Benchmark for antiperovskite Mn3ZnN (Pm-3m)

Volume. Experiment gives 11.88 Å³/atom (diffraction). Calculations give 10.12 Å³/atom with DFT (LDA), 12.2 Å³/atom with r2SCAN+rVV10, 12.26 Å³/atom with DFT-r2SCAN, 10.96 Å³/atom with PET-OMat-S (machine-learned potential), 11.12 Å³/atom with MACE-MPA-0 (machine-learned potential), 12.31 Å³/atom with mBEEF, 10.35 Å³/atom with DFT-PBEsol, 13.15 Å³/atom with DFT-HSE06 and 11.97 Å³/atom with MS2.

Lattice constant a. Experiment gives 3.902 Å (295 K) and 3.9 Å (cubic, 298 K). Calculations give 3.956 Å with DFT-r2SCAN.